tetragonal Ru2TaTi (#123), -1% biaxial strain in the (001) plane / r²SCAN / lattice constant a: 3.064 Å / unit-cell parameter c: 6.374 Å / theoretical density: 11.96 g/cm^3 / mean nearest-neighbour distance: 2.671 Å / distance from ruthenium to the closest atom in its first coordination shell: 2.653 Å / longest Ru bond length in the first coordination shell: 3.312 Å
chalcopyrite copper aluminium diselenide, +3% biaxial strain in the (001) plane / GGA-PBEsol / lattice constant a: 5.728 Å / unit-cell parameter c: 10.61 Å / theoretical density: 4.738 g/cm^3 / mean nearest-neighbour distance: 2.420 Å / distance from copper to the closest atom in its first coordination shell: 2.419 Å / longest Cu bond length in the first coordination shell: 2.419 Å; vs experimental value: unstrained CuAlSe2 (I-42d): a = 5.602, c = 10.944 Å; unstrained CuAlSe2 (chalcopyrite, I-42d): density = 4.7 g/cm³
orthorhombic AlNiTi (#38) / DFT-LDA / lattice constant a: 7.808 Å / b: 4.927 Å / unit-cell parameter c: 8.256 Å / theoretical density: 5.585 g/cm^3 / mean nearest-neighbour distance: 2.449 Å / distance from nickel to the closest atom in its first coordination shell: 2.334 Å
rhombohedral Ge4Si3 (#160), -1.2% biaxial strain in the (0001) plane / GGA-PBEsol / lattice constant a: 3.884 Å / unit-cell parameter c: 67.72 Å / theoretical density: 4.221 g/cm^3 / mean nearest-neighbour distance: 2.382 Å / distance from germanium to the closest atom in its first coordination shell: 2.383 Å / longest Ge bond length in the first coordination shell: 2.449 Å
rhombohedral NiMgO2 (#166), +2.4% biaxial strain in the (0001) plane / GGA-PBEsol / lattice constant a: 3.051 Å / unit-cell parameter c: 13.90 Å / theoretical density: 5.112 g/cm^3 / mean nearest-neighbour distance: 2.106 Å / distance from nickel to the closest atom in its first coordination shell: 2.105 Å / longest Ni bond length in the first coordination shell: 2.105 Å
monoclinic LuYSi2O7 (#5) / GGA-PBE / lattice constant a: 6.844 Å / b: 8.955 Å / unit-cell parameter c: 4.767 Å / theoretical density: 5.022 g/cm^3 / mean nearest-neighbour distance: 1.750 Å / β (conventional cell): 102.1 degrees
rhombohedral Al2CoTi (#166) / GGA-PBE / lattice constant a: 2.798 Å / unit-cell parameter c: 25.76 Å / theoretical density: 4.584 g/cm^3 / mean nearest-neighbour distance: 2.570 Å
rhombohedral ordered In0.5Ga0.5Se0.5Te0.5 (#160) / PBE+D3(BJ) / lattice constant a: 4.049 Å / unit-cell parameter c: 24.82 Å / theoretical density: 5.529 g/cm^3 / mean nearest-neighbour distance: 2.639 Å / distance from tellurium to the closest atom in its first coordination shell: 2.801 Å / longest Te bond length in the first coordination shell: 2.801 Å
orthorhombic Zn3SSe2 (#44) / GGA-PBEsol / lattice constant a: 3.921 Å / b: 11.77 Å / unit-cell parameter c: 5.541 Å / theoretical density: 5.017 g/cm^3 / mean nearest-neighbour distance: 2.362 Å
rhombohedral ordered Ga0.5Al1.5O3 (#148), +1% biaxial strain in the (0001) plane / GGA-PBEsol / lattice constant a: 4.896 Å / unit-cell parameter c: 13.84 Å / theoretical density: 4.278 g/cm^3 / mean nearest-neighbour distance: 1.876 Å / distance from aluminum to the closest atom in its first coordination shell: 1.854 Å / longest Al bond length in the first coordination shell: 2.017 Å
monoclinic ordered LiGa0.5Al0.5O2 (#12), +3% biaxial strain in the (010) plane / GGA-PBEsol / lattice constant a: 9.975 Å / b: 2.831 Å / unit-cell parameter c: 5.113 Å / theoretical density: 4.075 g/cm^3 / mean nearest-neighbour distance: 2.003 Å / distance from lithium to the closest atom in its first coordination shell: 2.144 Å
hexagonal AlB7P8 (#187) / PBE+D3(BJ) / lattice constant a: 6.599 Å / unit-cell parameter c: 6.860 Å / theoretical density: 2.249 g/cm^3 / mean nearest-neighbour distance: 1.884 Å